Simulation summary

Within MACE-MPA-0 (machine-learned potential), GaB2N2P in P3m1 (remark: without LO-TO splitting) is found to have a top zone-centre optical mode of 809 cm⁻¹. romarchite (SnO) ((001) plane strained biaxially by -2.25%, remaining dimensions unchanged) was studied in PBE+D3 (remark: without LO-TO splitting), where its top zone-centre optical mode equals 511 cm⁻¹. HfMoN2 in P-6m2 (-1.5% isotropic strain within the (0001) plane) was studied in PET-OMAD-S (machine-learned potential) (remark: without LO-TO splitting), where its top zone-centre optical mode equals 612 cm⁻¹. Within PBE, GaB5P6 in P31m (remark: without LO-TO splitting) is found to have a top zone-centre optical mode of 782 cm⁻¹. Al4SbAs3 in P-43m (-0.75% isotropic strain within the (001) plane) was studied in r2SCAN (remark: without LO-TO splitting), where its top zone-centre optical mode equals 396 cm⁻¹. Ca3Ag3P2Sb in P-6 (keeping the Ca3Ag3P2As lattice) was studied in PET-OMat-S (machine-learned potential) (remark: without LO-TO splitting), where its top zone-centre optical mode equals 250 cm⁻¹. Within PET-OMAD-S (machine-learned potential), Ti2MoIr in Fm-3m (remark: without LO-TO splitting) is found to have a top zone-centre optical mode of 262 cm⁻¹. A nanosheet of HfSSe was studied in PBE (remark: without LO-TO splitting), where its top zone-centre optical mode equals 302 cm⁻¹. Within PET-OMat-S (machine-learned potential), Sn6Pb2SSe5Te2 in Pm (remark: without LO-TO splitting) is found to have a top zone-centre optical mode of 233 cm⁻¹. AgInTe2 in I-42d was studied in LDA (remark: without LO-TO splitting), where its top zone-centre optical mode equals 171 cm⁻¹. When it is measured, the highest zone-centre phonon is 168 cm⁻¹ (far-infrared reflectivity). Within MACE-MPA-0 (machine-learned potential), BeCdZnSe3 in P3m1 (remark: without LO-TO splitting) is found to have a top zone-centre optical mode of 510 cm⁻¹. Within SevenNet-0+D3(BJ) (machine-learned potential), ScGaAlInO6 in R3 (remark: without LO-TO splitting) is found to have a top zone-centre optical mode of 656 cm⁻¹. Li3Cl2F in I4/mmm was studied in PBEsol (remark: without LO-TO splitting), where its top zone-centre optical mode equals 526 cm⁻¹. A nanosheet of NiO (biaxially strained in plane by -1%) was studied in PBE (remark: doubtful; without LO-TO splitting), where its top zone-centre optical mode equals 498 cm⁻¹. Within PBE, MgCdSTe in R3m (+0.5% isotropic strain within the (11-20) plane) (remark: without LO-TO splitting) is found to have a top zone-centre optical mode of 255 cm⁻¹. C15 TaV2 in Fd-3m (+1% uniaxial strain along [001]) was studied in PBEsol (remark: without LO-TO splitting), where its top zone-centre optical mode equals 371 cm⁻¹. HAsTe3 in R-3 was studied in LDA (remark: without LO-TO splitting), where its top zone-centre optical mode equals 663 cm⁻¹. Within GFN1-xTB (tight binding), hcp Rh in P63/mmc (at 3 GPa) (remark: without LO-TO splitting) is found to have a top zone-centre optical mode of 190 cm⁻¹. WPdGe in P-62m was studied in PBE (remark: without LO-TO splitting), where its top zone-centre optical mode equals 290 cm⁻¹. wurtzite GaAs in P6_3mc ((10-10) plane strained biaxially by +2%, remaining dimensions unchanged) was studied in GFN1-xTB (tight binding) (remark: without LO-TO splitting), where its top zone-centre optical mode equals 205 cm⁻¹. Experimentally, GaAs (P63mc) has a highest zone-centre phonon of 267 cm⁻¹ (nanostructure, Raman scattering at room temperature). Within MACE-MPA-0+D3(BJ) (machine-learned potential), CaZn2P2 in P-3m1 (+3% isotropic strain within the (10-10) plane) (remark: without LO-TO splitting) is found to have a top zone-centre optical mode of 283 cm⁻¹. Within PET-MAD-S 1.6 (machine-learned potential), Pb2CaMoO6 in Fm-3m (remark: without LO-TO splitting) is found to have a top zone-centre optical mode of 850 cm⁻¹. Within PET-OMat-S (machine-learned potential), wurtzite MgO in P6_3mc (remark: without LO-TO splitting) is found to have a top zone-centre optical mode of 516 cm⁻¹. In the lab, MgO (rocksalt, Fm-3m) shows a highest zone-centre phonon of 396 cm⁻¹ (single crystal, 300 K, infrared spectroscopic ellipsometry). TaNbSe5 in I4mm was studied in SevenNet-0 (machine-learned potential) (remark: without LO-TO splitting), where its top zone-centre optical mode equals 303 cm⁻¹. YBi2O4Cl in P4/mmm ((110) plane strained biaxially by +2.25%, remaining dimensions unchanged) was studied in PBEsol (remark: without LO-TO splitting), where its top zone-centre optical mode equals 519 cm⁻¹. Within EAM (force field), B2 CoFe in Pm-3m (remark: without LO-TO splitting) is found to have a top zone-centre optical mode of 288 cm⁻¹. Within PBEsol, Al3InP4 in P-43m (+0.5% isotropic strain within the (001) plane) (remark: without LO-TO splitting) is found to have a top zone-centre optical mode of 421 cm⁻¹. Within PBEsol, rock-salt SnP (remark: without LO-TO splitting) is found to have a top zone-centre optical mode of 136 cm⁻¹. Within Stillinger-Weber (force field), Cd5SSe4 in R3m (remark: without LO-TO splitting) is found to have a top zone-centre optical mode of 358 cm⁻¹. Within PBEsol, NbP in I4_1md (-3% isotropic strain within the (110) plane) (remark: without LO-TO splitting) is found to have a top zone-centre optical mode of 419 cm⁻¹. When unstrained NbP (I41md) is measured, the highest zone-centre phonon is 391 cm⁻¹ (single crystal, Raman at room temperature). A nanosheet of GeSnS2Se2 (keeping the ZrSnS2Se2 lattice) was studied in PBEsol (remark: without LO-TO splitting), where its top zone-centre optical mode equals 329 cm⁻¹. Within PBE, YAuO2 in P6_3/mmc (-1.5% isotropic strain within the (0001) plane) (remark: without LO-TO splitting) is found to have a top zone-centre optical mode of 659 cm⁻¹.